Calculated properties

Task: estimate the PBE result for SmRh2 (space group P6/mmm).
Answer: V/N 20.7 Å3/atom
Measurements on SmRh2 (Fd-3m) find a volume of 17.61 Å³/atom (diffraction).

Task: estimate the r2SCAN result for KNi3BiS2 (space group R-3m).
Answer: V/N 19.4 Å3/atom

Task: estimate the r2SCAN result for CuRbH2 (space group No. 227).
Answer: V/N 14.6 Å3/atom

Q: What does PBE give for Cu6Os3W4Ti5 (space group No. 99)?
A: The V/N is 14.4 Å3/atom.

Q: What does r2SCAN give for Ag7O11N (space group No. 42)?
A: The V/N is 12.7 Å3/atom.

Task: estimate the PBE result for lead silicofluoride (space group No. 149).
Answer: V/N 15.5 Å3/atom

Q: What does r2SCAN give for strontium metaplumbate (space group No. 148)?
A: The V/N is 15.9 Å3/atom.
Experimentally, SrPbO3 (Pnma) has a volume of 14.54 Å³/atom (diffraction).

Task: estimate the r2SCAN+rVV10 result for rubidium(I) oxide (space group No. 166).
Answer: V/N 27.1 Å3/atom
As measured, Rb2O (Fm-3m) has a volume of 25.52 Å³/atom (diffraction).

Q: What does r2SCAN+U give for PdNiCs2F6 (space group No. 123)?
A: The V/N is 15.7 Å3/atom.

Task: estimate the HSEsol result for Sr3SbBr3 (space group No. 214).
Answer: V/N 37.5 Å3/atom

Task: estimate the r2SCAN result for ordered BeSe0.5S0.5 (space group No. 115).
Answer: V/N 15.8 Å3/atom

Task: estimate the r2SCAN result for LuCoBeSi (space group Cmcm).
Answer: V/N 14.2 Å3/atom

Task: estimate the PBE result for AgCsTe (space group No. 194).
Answer: V/N 38.9 Å3/atom

Task: estimate the r2SCAN+D4 result for mercury diiodide (space group No. 62).
Answer: V/N 40.9 Å3/atom
As measured, HgI2 (P42/nmc) has a volume of 39.67 Å³/atom (200 K, diffraction).

Task: estimate the r2SCAN+U result for Ti2LiO4 (space group No. 12).
Answer: V/N 10.8 Å3/atom
Experimentally, Ti2LiO4 (Fd-3m) has a volume of 10.55 Å³/atom (diffraction).

Task: estimate the r2SCAN result for BaNi3V2O8(OH)2 (space group R-3m).
Answer: V/N 11.5 Å3/atom
Experimentally, BaNi3V2O8(OH)2 (C2/m) has a volume of 11.60 Å³/atom (293 K, diffraction).

Q: What does r2SCAN+rVV10 give for ScAgSe2 (space group No. 19)?
A: The V/N is 21.9 Å3/atom.

Task: estimate the r2SCAN result for VCrBeB2 (space group P42/mnm).
Answer: V/N 8.7 Å3/atom

Q: What does PBE0 give for K2ThF6 (space group I4/mmm)?
A: The V/N is 27.6 Å3/atom.

Q: What does r2SCAN give for Al2OsThSi (space group No. 107)?
A: The V/N is 18.9 Å3/atom.

Task: estimate the r2SCAN result for NiNaH3 (space group No. 221).
Answer: V/N 7.6 Å3/atom

Task: estimate the r2SCAN result for IrRuSc2 (space group No. 225).
Answer: V/N 16.4 Å3/atom

Q: What does r2SCAN+rVV10 give for hexagonal Bi2Ge2Te5?
A: The V/N is 31.3 Å3/atom.

Task: estimate the r2SCAN result for MoTeO6 (space group No. 148).
Answer: V/N 12.1 Å3/atom